DFT results

Calculations on diamond cubic Si (Fd-3m) with rSCAN yield a Hill shear modulus of 69.77 GPa, an aggregate Young's modulus Y (VRH) of 168.9 GPa, a C11 of 169.1 GPa, a C12 of 61.13 GPa, a C44 of 82.83 GPa and a Poisson's ratio from the Hill-averaged bulk and shear moduli of 0.210. Measurements on it find a shear modulus of 63.7 GPa (300 K), a Young's modulus of 165 GPa (single crystal, whisker), a C11 of 166 GPa (diamond, ultrasonic wave propagation), a C12 of 63.9 GPa (cubic, single crystal, 298 K), a C44 of 79 GPa (A4 (diamond), single crystal) and a Poisson's ratio of 0.22 (diamond, single crystal).
With MACE-MPA-0 (machine-learned potential), we obtain for Mg2SnSiN4 (I-4) a Hill shear modulus of 73.66 GPa, an aggregate Young's modulus Y (VRH) of 188.0 GPa, a C11 of 195.5 GPa, a C12 of 101.9 GPa, a C13 of 117.1 GPa and a C33 of 196.2 GPa.
With SevenNet-0 (machine-learned potential), we obtain for Sn3Si5 (R3) a Hill shear modulus of 11.58 GPa, an aggregate Young's modulus Y (VRH) of 32.13 GPa, a C11 of 59.31 GPa, a C12 of 37.47 GPa, a C13 of 41.14 GPa and a C33 of 74.05 GPa.
With PET-OMAD-S (machine-learned potential), we obtain for Sn3Ge6Se4S2Te3 (Cm) a Hill shear modulus of 21.40 GPa, an aggregate Young's modulus Y (VRH) of 54.47 GPa, a max. Γ phonon freq. (computed cell) of 213.6 1/cm, an enthalpy of mixing ΔH_mix from the P3m1 end members SnGe2Se2Te and SnGe2S2Te of 1.221 meV/atom, a Poisson's ratio from the Hill-averaged bulk and shear moduli of 0.273 and a longitudinal sound speed in the polycrystalline material of 3.404 km s⁻¹.
Calculations on Ga2AlInAs2Bi2 (Pm) with GGA-PBEsol (remark: doubtful) yield a Hill shear modulus of 24.66 GPa, an aggregate Young's modulus Y (VRH) of 63.64 GPa, a Poisson's ratio from the Hill-averaged bulk and shear moduli of 0.290, a longitudinal sound speed in the polycrystalline material of 3.667 km s⁻¹, a polycrystalline transverse sound velocity of 1.993 km s⁻¹ and a Debye temperature from elastic wave velocities of 217.0 K.
Calculations on In5GaSe6 (Cm) with SevenNet-l3i5+D3(BJ) (machine-learned potential) yield a Hill shear modulus of 12.19 GPa, an aggregate Young's modulus Y (VRH) of 32.07 GPa and a Poisson's ratio from the Hill-averaged bulk and shear moduli of 0.315.
Calculations on Cs2TeBr5Cl (I4mm) with GGA-PBEsol yield a Hill shear modulus of 6.32 GPa, an aggregate Young's modulus Y (VRH) of 15.98 GPa, a max. Γ phonon freq. (computed cell) of 242.8 1/cm, an enthalpy of mixing ΔH_mix from the Fm-3m end members Cs2TeCl6 and Cs2TeBr6 of 2.170 meV/atom, a Poisson's ratio from the Hill-averaged bulk and shear moduli of 0.264 and a longitudinal sound speed in the polycrystalline material of 2.127 km s⁻¹.
Calculations on Cd3Hg2Te5 (R3m) with GGA-PBE yield a Hill shear modulus of 12.69 GPa, an aggregate Young's modulus Y (VRH) of 33.94 GPa, a C11 of 55.27 GPa, a C12 of 26.43 GPa and a C13 of 22.65 GPa.
Calculations on HfZr2TiSi3Ge (Pm) with PET-OMAD-S (machine-learned potential) yield a Hill shear modulus of 85.72 GPa, an aggregate Young's modulus Y (VRH) of 212.5 GPa, a max. Γ phonon freq. (computed cell) of 406.2 1/cm, an enthalpy of mixing ΔH_mix from the Pm end members HfTi3Si3Ge and HfZr3Si3Ge of 13.87 meV/atom, a Poisson's ratio from the Hill-averaged bulk and shear moduli of 0.239 and a longitudinal sound speed in the polycrystalline material of 5.974 km s⁻¹.
Calculations on Ga3PAsSb (P3m1) with SevenNet-l3i5 (machine-learned potential) yield a Hill shear modulus of 28.49 GPa, an aggregate Young's modulus Y (VRH) of 73.81 GPa, a C11 of 103.1 GPa, a C12 of 43.49 GPa, a C13 of 36.37 GPa and a C33 of 102.3 GPa.
With PET-OMat-S+D3(BJ) (machine-learned potential), we obtain for InGa2Al2Sb5 (R3m) a Hill shear modulus of 25.72 GPa, an aggregate Young's modulus Y (VRH) of 65.77 GPa, a C11 of 87.97 GPa, a C12 of 32.68 GPa, a C13 of 26.85 GPa and a C33 of 97.39 GPa.
With PET-OMAD-S (machine-learned potential), we obtain for In2Ga2AlP2As3 (Cm) a Hill shear modulus of 32.49 GPa, an aggregate Young's modulus Y (VRH) of 83.55 GPa, a max. Γ phonon freq. (computed cell) of 395.5 1/cm, an enthalpy of mixing ΔH_mix from the Cm end members In4AlP2As3 and Ga4AlP2As3 of 9.632 meV/atom, a Poisson's ratio from the Hill-averaged bulk and shear moduli of 0.286 and an empirical-model Hv of 4.906 GPa.
Calculations on HfZrTi6O16 (P1) with MACE-MPA-0+D3(BJ) (machine-learned potential) yield a Hill shear modulus of 45.95 GPa, an aggregate Young's modulus Y (VRH) of 126.1 GPa, a max. Γ phonon freq. (computed cell) of 821.4 1/cm and an enthalpy of mixing ΔH_mix from the Cm end members HfTi3O8 and ZrTi3O8 of 0.588 meV/atom.
With MACE-MPA-0 (machine-learned potential), we obtain for Sc4InN5 (R-3m) a Hill shear modulus of 127.4 GPa, an aggregate Young's modulus Y (VRH) of 310.3 GPa, a C11 of 391.4 GPa, a C12 of 104.0 GPa, a C13 of 82.12 GPa and a C33 of 337.3 GPa.
Calculations on Pt (Fm-3m) with EAM (force field) yield a Hill shear modulus of 62.15 GPa, an aggregate Young's modulus Y (VRH) of 173.6 GPa, a C11 of 341.9 GPa, a C12 of 250.1 GPa, a C44 of 76.11 GPa and a Poisson's ratio from the Hill-averaged bulk and shear moduli of 0.397. In the lab, it shows a shear modulus of 61.2 GPa (fcc), a Young's modulus of 167 GPa (polycrystal, drawn), a C11 of 346.7 GPa (single crystal, 300 K), a C12 of 251 GPa (cubic, single crystal, 298 K), a C44 of 76.5 GPa (single crystal, 300 K) and a Poisson's ratio of 0.38 (293 K).
Calculations on Y2ScAlN4 (R3m) with PET-OMAD-S (machine-learned potential) yield a Hill shear modulus of 110.2 GPa, an aggregate Young's modulus Y (VRH) of 275.8 GPa, a C11 of 333.1 GPa, a C12 of 128.7 GPa, a C13 of 88.58 GPa and a C33 of 384.9 GPa.
With r²SCAN, we obtain for Hg2TeS (P-4m2) a Hill shear modulus of 8.30 GPa, an aggregate Young's modulus Y (VRH) of 23.53 GPa, an enthalpy of mixing ΔH_mix from the F-43m end members HgTe and HgS of 32.18 meV/atom, a Poisson's ratio from the Hill-averaged bulk and shear moduli of 0.418, a longitudinal sound speed in the polycrystalline material of 2.776 km s⁻¹ and a polycrystalline transverse sound velocity of 1.044 km s⁻¹.
Calculations on Mg8ZnCdO10 (P2/m) with MACE-MPA-0 (machine-learned potential) yield a Hill shear modulus of 87.69 GPa, an aggregate Young's modulus Y (VRH) of 219.7 GPa, a max. Γ phonon freq. (computed cell) of 579.6 1/cm and an enthalpy of mixing ΔH_mix from the R-3m end members Mg4CdO5 and Mg4ZnO5 of 9.633 meV/atom.
With PET-OMAD-S (machine-learned potential), we obtain for Hf2VC3 (P2/m) a Hill shear modulus of 175.8 GPa, an aggregate Young's modulus Y (VRH) of 430.4 GPa and a Poisson's ratio from the Hill-averaged bulk and shear moduli of 0.224.
Calculations on Al4SiO8 (C2/m) with SevenNet-0 (machine-learned potential) yield a Hill shear modulus of 97.77 GPa, an aggregate Young's modulus Y (VRH) of 247.7 GPa, a Poisson's ratio from the Hill-averaged bulk and shear moduli of 0.267, a longitudinal sound speed in the polycrystalline material of 9.454 km s⁻¹, a polycrystalline transverse sound velocity of 5.332 km s⁻¹ and a Debye temperature from elastic wave velocities of 825.0 K.
Calculations on IrNiGeSi (Pmc21) with PET-OMat-S (machine-learned potential) yield a Hill shear modulus of 71.95 GPa, an aggregate Young's modulus Y (VRH) of 189.0 GPa, a Poisson's ratio from the Hill-averaged bulk and shear moduli of 0.313, a longitudinal sound speed in the polycrystalline material of 5.045 km s⁻¹, a polycrystalline transverse sound velocity of 2.631 km s⁻¹ and a Debye temperature from elastic wave velocities of 363.2 K.
Calculations on NaLiTaNbO6 (R3) with SevenNet-0 (machine-learned potential) yield a Hill shear modulus of 49.93 GPa, an aggregate Young's modulus Y (VRH) of 127.9 GPa, a C11 of 167.8 GPa, a C12 of 50.59 GPa, a C13 of 62.37 GPa and a C33 of 191.8 GPa.
With MACE-MPA-0 (machine-learned potential), we obtain for MgScGaO4 (R3m) a Hill shear modulus of 63.46 GPa, an aggregate Young's modulus Y (VRH) of 167.3 GPa, a C11 of 241.7 GPa, a C12 of 124.1 GPa, a C13 of 104.9 GPa and a C33 of 229.8 GPa.
With GGA-PBEsol, we obtain for Cd2SiGeAs4 (I-4) a Hill shear modulus of 30.82 GPa, an aggregate Young's modulus Y (VRH) of 79.79 GPa, a max. Γ phonon freq. (computed cell) of 373.0 1/cm, an enthalpy of mixing ΔH_mix from the I-42d end members CdSiAs2 and CdGeAs2 of 0.089 meV/atom, a Poisson's ratio from the Hill-averaged bulk and shear moduli of 0.294 and a longitudinal sound speed in the polycrystalline material of 4.454 km s⁻¹.